DFT results

NH-bridged Si dimer with F on the left atom and NH2 on the right at −1% applied strain
functional: r²SCAN ΔSCF with a full core hole
shift of the nitrogen 1s core level: -0.39 eV

PtAcP (P213)
functional: DFT (r2SCAN)
volume per atom: 23 A^3/atom

LaHTe (P63/mmc), (10-12) surface plane
functional: r²SCAN+rVV10
E_surf: 0.9 J/m^2

YTlO2Br2 (Immm)
functional: r²SCAN+rVV10
magnetization M: 0.0 Bohr magnetons per atom

IrRu3Zr2 (P63/mmc), interstitial O atom (O_i)
functional: DFT (r2SCAN)
binding energy of an extra oxygen atom to the host lattice: 1.83 eV
ΔV_rel(O_i): 8.2 Å3
ΔM_tot of the cell on adding one O atom: -0.80 Bohr magnetons

scheelite YLiF4
functional: DFT (r2SCAN)
volume per atom: 12 A^3/atom
experiment: volume = 11.93 Å³/atom (diffraction)

CrBrCl (Cm)
functional: r²SCAN+rVV10
magnetization M: 0.0 Bohr magnetons per atom

Nb4BeAs (P4/mcc), (100) surface
functional: DFT (r2SCAN)
electron work function: 4.3 eV

Hf2S (P63/mmc), (10-10) surface plane
functional: DFT (r2SCAN)
E_surf: 1.2 J/m^2

H|Ge1Si1|H at −0.48% strain with 6×10¹² electrons per cm²
functional: LDA (rigid bands)
Stark shift of the band gap: 12 meV
VG: 1.38 V
capacitance-equivalent thickness (CET): 1.72 nm

ZrSnS3 (Pnma)
functional: r²SCAN+rVV10
volume per atom: 24 A^3/atom
experiment: volume = 23.63 Å³/atom (295 K, diffraction)

tetragonal MoSrO4
functional: DFT (r2SCAN)
volume per atom: 15 A^3/atom
experiment: volume = 14.71 Å³/atom (diffraction)